## Ca2Al2O5 in Immm
r2SCAN meta-GGA results
formation energy from the elements: -2.98 eV atom⁻¹
experimental value: Ca2Al2O5 (phase not stated): formation enthalpy -3.41 eV/atom (298 K)

## MoNbSe4 in Pmmn
rev-vdW-DF2 results
computed bandgap energy: 0.00 eV

## Bi2Sb2Te3S3 in Pm
PET-MAD-S 1.6+D3(BJ) (machine-learned potential) results
remark: without LO-TO splitting
top zone-centre optical mode: 248 1/cm

## Mn3Al5 in P4/mmm
rMS-RPBEl results
N(E) within ~0.2 eV of E_F: 0.397 states/eV per atom
electron spin polarization in an energy window around E_F: -79.61 %
highest spin magnetic moment among all atomic sites: 1.544 Bohr magnetons

## GeBr4 in I-42m, at 4.5 gigapascals
rVV10 results
average electron effective mass: 0.64 mₑ

## MnSi in Pm-3m
DFT (PBEsol) results
volume: 10.6 A^3/atom
experimental value: MnSi (P213): volume 11.82 Å³/atom (diffraction)

## Zr3Si in Pm-3m
DFT-LDA results
computed bandgap energy: 0.00 eV
experimental value: Zr3Si (Ti3P type, P42/n): band gap 0 eV (a metal, no gap)

## α-cristobalite GeO2 in P41212
DFT (PBEsol) results
remark: doubtful
volume: 14.9 A^3/atom
experimental value: GeO2 (P42/mnm): volume 9.20 Å³/atom (diffraction)

## BiPTe2S4 in P1, at 2 gigapascals
ωB97X results
remark: doubtful: the cells may differ in a second way, such as a distortion that only some of them made, so their differences needn't come from the stated change
computed smallest direct gap: 6.193 eV

## Al3Ga5As8 in Cm, at 2 gigapascals
PBE0@PBE results
computed bandgap energy: 2.36 eV

## BeP2 in P21/c, at 5 GPa
DFT (PBEsol) results
remark: doubtful
average electron effective mass: 0.42 mₑ

## BiNa2Cs in R3m
DFT-LDA results
N(E) within ~0.2 eV of E_F: 0.222 states/eV per atom
mean Fermi velocity ⟨v_F⟩: 1.570 10⁵ m/s

## Ta5Nb2 in I4/mmm
MACE-MPA-0 (machine-learned potential) results
elastic stiffness constant C44: 11.28 GPa
isotropic Poisson ratio (VRH): 0.447
longitudinal sound speed in the polycrystalline material: 3.908 km s⁻¹
v_t (polycrystal): 1.207 km s⁻¹
Debye temperature Θ_D from the average sound velocity: 155.3 K

## CuNi9Fe2 in P4/mmm
PET-OMat-S (machine-learned potential) results
remark: without LO-TO splitting
top zone-centre optical mode: 284 1/cm

## L12 GaFe3 in Pm-3m, magnetic ordering: UUD
HSE06 hybrid DFT results
net spin moment: 0.87 Bohr magnetons per atom

## AlIn2As3 in I4/mmm
DFT (PBEsol) results
N(E) within ~0.2 eV of E_F: 0.497 states/eV per atom